Simulation summary

PET-MAD-S 1.6+D3(BJ) (machine-learned potential) gives ordered InP0.8Sb0.2 [I-4m2] (under uniaxial strain of -1% in the [100] direction) a V/N of 27 Å³ per atom.
rVV10 gives omega-Ta a V/N of 19 Å³ per atom. When Ta (P-421m) is measured, the volume is 18.41 Å³/atom (diffraction).
MACE-MPA-0 (machine-learned potential) predicts that ordered Ba0.5Sr0.5ZrO3 [Cmcm] has a V/N of 15 Å³ per atom.
r²SCAN gives CuAu-ordered In0.5Ga0.5Sb a V/N of 32 Å³ per atom.
PBE predicts that SnP3 [R-3m] (under 2 GPa) has a V/N of 21 Å³ per atom. In the lab, SnP3 (R-3m) at ambient pressure shows a volume of 20.65 Å³/atom (diffraction).
PBE predicts that Pd3AgCuIn [P-6m2] (at 2.5 GPa) has a V/N of 16 Å³ per atom.
rigid-ion Morse (force field) predicts that GeSi2O6 [C2] (under uniaxial strain of +1.6% in the [001] direction) has a V/N of 14 Å³ per atom.
PBE predicts that RuCoNi2Al4 [R-3m] has a V/N of 12 Å³ per atom.
LDA gives GeBiIn3Te7 [P3m1] a V/N of 29 Å³ per atom.
PBE gives Hf3Si3N8 [R3] (+1.5% uniaxial strain along [0001]) a V/N of 12 Å³ per atom.
LDA predicts that InGa2AsSb2 [Cm] has a V/N of 28 Å³ per atom.
r²SCAN predicts that LaPd2Sb2 [P4/nmm] (+0.5% biaxial strain parallel to (100)) has a V/N of 23 Å³ per atom.
PBE gives YNi2B2C [I4/mmm] a V/N of 11 Å³ per atom.
PET-OMat-S+D3(BJ) (machine-learned potential) gives HfZrSnS6 [P3m1] (+2% biaxial strain in the (0001) plane) a V/N of 23 Å³ per atom.
r²SCAN predicts that Sc2AlN3 [P-3m1] (P3m1 ordering, 33% unlike pairs) has a V/N of 10 Å³ per atom.
PET-OMAD-S (machine-learned potential) predicts that HfO2 [C2/m] has a V/N of 14 Å³ per atom. Experimentally, HfO2 (P21/c) has a volume of 11.53 Å³/atom (diffraction).
SevenNet-0 (machine-learned potential) gives MnGeN2 [P3m1] (+1% biaxial strain parallel to (0001)) (remark: not the ground state) a V/N of 12 Å³ per atom.
PET-OMat-S (machine-learned potential) gives Sr3HfZr2O9 [P4/mmm] (under uniaxial strain of -1% in the [001] direction) a V/N of 14 Å³ per atom.
PBE predicts that PdNi3Si4 [Pm] has a V/N of 13 Å³ per atom.
SevenNet-0 (machine-learned potential) predicts that PbZrO3 [P4mm] has a V/N of 15 Å³ per atom. In the lab, PbZrO3 (Pbam) shows a volume of 14.27 Å³/atom (100 K, diffraction).
rSCAN predicts that Ag2Ni3Sn2 [C2/m] (-0.75% uniaxial strain along [010]) has a V/N of 17 Å³ per atom.
PBE gives GaSb2BBi4 [P3m1] a V/N of 35 Å³ per atom.
LDA gives TaSe2 [P63/mmc] (under 1 GPa) a V/N of 20 Å³ per atom. In experiments on TaSe2 (P63/mmc) at ambient pressure, the volume is 21.58 Å³/atom (diffraction).
PBEsol predicts that zeta-FeZn13 has a V/N of 14 Å³ per atom. Experimentally, FeZn13 (C2/m) has a volume of 14.66 Å³/atom (293 K, diffraction).